First-principles data

α-sodium aluminate; HSE06@PBE; computed Eg: 6.46 eV
orthorhombic Cs2Pb2Br3I3 [Cmmm], +1.5% (010) biaxial strain, out-of-plane dimension fixed; LAK; computed Eg: 2.07 eV; vs experiment: Cs2Pb2Br3I3 (alloy, Pnma): band gap = 2.17 eV (film, 295 K, optical absorption)
Sc2Y2AlN5 [R3m]; GGA-PBEsol (remark: doubtful: the gap is so narrow that the bands may be crossed or inverted); computed Eg: 0.06 eV
rutile TiO2 [P42/mnm]; B3LYP; computed Eg: 3.59 eV; vs experiment: band gap = 3.0 eV (rutile)
tetragonal Hf3TiO8 [P-4m2], at a pressure of 12 GPa; mBJ; computed Eg: 3.45 eV
monoclinic Sn4S2TeSe [Pm]; r²SCAN; computed Eg: 0.73 eV
rhombohedral NbTaC2 [R3m]; GGA-PBE; computed Eg: 0.00 eV
CuAu-I ordered InGaAs2 [P-4m2], +1.5% biaxial strain in the (001) plane; r²SCAN; computed Eg: 0.23 eV; vs experiment: Ga0.5In0.5As (alloy): band gap = 0.8 eV (polycrystal, 100 K, direct, n = 5e16 to 2.5e18 cm-3, photoconductivity)